Simulation summary

- Co2Ag2Rh3 (space group Cm, #8): HSE06 (remark: doubtful: the cell isn't fully relaxed) calculated band gap E_g 0.00 eV
- Co5Al (space group P-62m, #189), -2% biaxial strain in the (0001) plane: LDA calculated band gap E_g 0.00 eV
- C2H8CdI2N4S2 (space group P21/c, #14): rVV10 calculated band gap E_g 2.80 eV; vs measured: optical gap = 3.83 eV (ultraviolet cut-off of the transmission spectrum)
- WO3 (space group P4/nmm), +4.5% shear strain between [100] and [001]: HSE06 calculated band gap E_g 1.72 eV; vs measured: unstrained WO3 (monoclinic, P21/c): band gap = 2.8 eV
- A15 niobium stannide, -3% biaxial strain in the (110) plane: HSE06 calculated band gap E_g 0.00 eV; vs measured: unstrained Nb3Sn (A15, Pm-3n): band gap = 0 eV (a metal, no gap)
- niobium diarsenide (space group C2/m, #12), started as C2: B3PW91 (remark: doubtful) calculated band gap E_g 0.50 eV; vs measured: band gap = 0 eV (a metal, no gap)
- dicopper telluride (space group Cmcm, #63), -2% biaxial strain in the (010) plane: LDA calculated band gap E_g 0.00 eV; vs measured: unstrained Cu2Te (phase not stated): optical gap = 1.04 eV (approximate, optical)
- TiNb3C2P2 (space group P3m1, #156): HSE12s+SOC calculated band gap E_g 0.00 eV
- AgCu2Sn4 (space group C2/m, #12), on the lattice of NiCu2Sn4: LDA calculated band gap E_g 0.00 eV
- Sc4ZrS (space group C2/c, #15), at 2 GPa: HSE06 calculated band gap E_g 0.00 eV
- CaMg2As2O8 (space group R-3): revM06 calculated band gap E_g 7.46 eV
- Zr2InN MAX phase: HISS calculated band gap E_g 0.00 eV
- Ba2PbTe3 (space group P-3m1, #164), -2% biaxial strain in the (0001) plane: LDA calculated band gap E_g 1.67 eV
- Ti3Pd5 (space group P4/mmm): BEEF-vdW calculated band gap E_g 0.00 eV
- MnCo3Pt2Ni2 (space group P-4m2): HSE12s calculated band gap E_g 0.00 eV
- SnGe5Se5Te (space group P2/m, #10), at 3 GPa: HSE06 calculated band gap E_g 0.00 eV